| crystal | symmetry | system | method | remark | result | measured |
|---|---|---|---|---|---|---|
| ordered In0.25Al0.75P0.75As0.25 | No. 156 | constrained to the GaAl3P3As lattice | PBEsol | - | shear modulus (Hill average) 37.40 GPa; Young's modulus (Hill average) 99.56 GPa; elastic constant C11 153.2 GPa; elastic constant C12 77.02 GPa; elastic constant C13 61.12 GPa | - |
| Al6Ag2NiMo | No. 38 | under 3 GPa pressure | HISS | - | density of states within about 0.2 eV of the Fermi level 0.161 states/eV per atom | - |
| SnCd4O5 | No. 139 | - | PBEsol | - | formation energy -1.05 eV/atom | - |
| La2GeBr2 | P-3m1 | +2.25% shear strain between [1-100] and [11-20] | HSE06+D3 | - | calculated band gap 0.66 eV | - |
| AuAgLa2O4 | No. 2 | - | r2SCAN | - | volume 18.3 Å³/atom | - |
| Mn3Cu2IrSi6 | C2/m | - | r2SCAN-L | - | density of states within about 0.4 eV of the Fermi level 0.526 states/eV per atom | - |
| V2TiZr2N5 | R3m | -0.75% uniaxial strain along [0001] | r2SCAN | - | density of states within about 0.2 eV of the Fermi level 0.505 states/eV per atom; energy relative to the unstrained cell 0.556 meV/atom; uniaxial stress, positive in tension -2.358 GPa | - |
| RhMnZrGe | No. 216 | constrained to the TiMnRhGe lattice | MS2 | - | magnetic moment 0.00 μB/atom | - |
| PdSiSe3 | No. 12 | under uniaxial strain of +2% in the [100] direction, other dimensions fixed | HLE17 | - | calculated band gap 1.25 eV | - |
| Cu3Au-type Ni3Pt | - | under uniaxial strain of +3% in the [110] direction, other dimensions fixed | optPBE-vdW | - | calculated band gap 0.00 eV | - |
| Nb2Pb2BaO8 | No. 160 | - | HSE06 | - | lattice constant a 6.068 Å; lattice constant c 21.12 Å; density 6.403 g/cm³; mean distance to the nearest neighbour 1.962 Å | - |
| ordered Ge0.2Si0.8C | No. 156 | - | GFN1-xTB (tight binding) | - | electron effective mass 0.58 m_e | - |
| CsGeO6Br | No. 149 | - | MACE-MPA-0 (machine-learned potential) | - | shear modulus (Hill average) 15.55 GPa; Young's modulus (Hill average) 41.83 GPa; elastic constant C11 120.5 GPa; elastic constant C12 65.55 GPa; elastic constant C13 9.12 GPa; elastic constant C33 54.48 GPa | - |
| Li2PbO3 (lithium metaplumbate) | No. 36 | constrained to the Li2GeO3 lattice | PBEsol | doubtful | mean electronic relative permittivity 5.216; long-wavelength refractive index (mean over directions) 2.284 | - |
| TaPb2ScO6 | No. 127 | -2% strain applied along the [100] axis | SevenNet-0 (machine-learned potential) | - | volume 13.6 Å³/atom | - |
| U3Si2Ge2 | No. 139 | - | HLE17 | - | density of states within about 0.2 eV of the Fermi level 1.765 states/eV per atom | - |
| A15 AuTa3 | - | - | LDA | - | density of states within about 0.2 eV of the Fermi level 1.493 states/eV per atom | - |
| Cd8RhU2 | No. 123 | - | LDA | doubtful: it includes the strain energy of another functional's geometry | formation energy 0.23 eV/atom | - |
| CoRu3 | No. 71 | - | PBEsol | doubtful: it relaxed to a cell whose proportions differ from the given one's by over 8% | density of states within about 0.2 eV of the Fermi level 1.383 states/eV per atom; mean Fermi velocity 2.816 10⁵ m/s; spin polarisation near the Fermi level -22.57 %; largest spin moment on one atom 0.943 μB | - |
| PdBaO3 | No. 186 | constrained to the CaPdO3 lattice | MGGAC | - | electron effective mass 1.22 m_e | - |
| Ni2TiZr2Si3 | No. 36 | - | PBEsol | - | calculated band gap 0.00 eV | - |
| CuBS2 | P21 | +1.5% uniaxial strain along [001] | mBJ | - | electron effective mass 1.79 m_e | - |
| Ni3CoFe4B4 | No. 38 | - | r2SCAN | - | volume 8.9 Å³/atom | - |
| AlNi4Ti5 | No. 123 | - | r2SCAN-L | - | calculated band gap 0.00 eV | - |
| Ta3ZrSi2C6 | No. 156 | - | MS-PBEl | - | density of states within about 0.4 eV of the Fermi level 0.252 states/eV per atom | - |
| ordered In0.75Ga0.25Te | No. 47 | -0.8% strain applied along the [010] axis | r2SCAN | - | longest distance from Te to its first shell of neighbours 3.111 Å; mean transverse strain 0.209 % | - |
| GeHfO4 | No. 38 | - | PBEsol | - | shear modulus (Hill average) 12.96 GPa; Young's modulus (Hill average) 31.78 GPa; Poisson's ratio (Hill average) 0.226; longitudinal speed of sound in a polycrystal 3.142 km/s; transverse speed of sound in a polycrystal 1.869 km/s | - |
| ZrMo2O8 (zirconium(IV) molybdate) | No. 164 | under uniaxial strain of +2% in the [11-20] direction, other dimensions fixed | rev-vdW-DF2 | - | mean distance to the nearest neighbour 1.796 Å; shortest distance from Mo to its first shell of neighbours 1.713 Å; longest distance from Mo to its first shell of neighbours 1.803 Å | - |
| Ti2Si2O7 | C2/m | +2.25% uniaxial strain along [010] | LDA | - | density of states within about 0.4 eV of the Fermi level 0.553 states/eV per atom; spin polarisation near the Fermi level 63.22 %; largest spin moment on one atom 0.811 μB | - |
| UCu4O5 | No. 87 | - | M08-SO | - | calculated smallest direct gap 5.678 eV | - |
| PtNi | No. 10 | +3% strain applied along the [001] axis | vdW-DF2 | - | magnetic moment 0.45 μB/atom | unstrained Ni0.5Pt0.5 (alloy, Fm-3m): saturation moment per atom 0.22 μB (average moment per atom) |
| Ag3NiO6 | No. 65 | - | vdW-DF | - | density of states within about 0.2 eV of the Fermi level 0.971 states/eV per atom | - |